Formula	Space group	lab value	Method	Volume [A^3/atom]
YbReSi2O7	C2	-	r2SCAN	11.9
Ti2Te3	P-1	-	r²SCAN+rVV10	25.4
BaCaZn2Si2	P-3m1	-	r2SCAN	23.8
Ti2In5	P4/mbm	-	r2SCAN	21.6
LaY2Au6	Immm	-	r2SCAN	23.0
Ca3GaP	Pnma	-	r²SCAN+rVV10	27.2
GeO	Pca21	-	r²SCAN+rVV10	15.8
C6H10MnN8O	P-1	volume 10.19 Å³/atom (100 K, diffraction)	r²SCAN+rVV10	9.6
RbTl2AgBr4	Cmcm	-	r²SCAN+rVV10	34.8
BaTe4Cl6	P-1	-	r²SCAN+rVV10	33.2
InGaSn	I4mm	-	r2SCAN	23.9
Li6CoBr8	Fm-3m	-	r²SCAN+U	21.8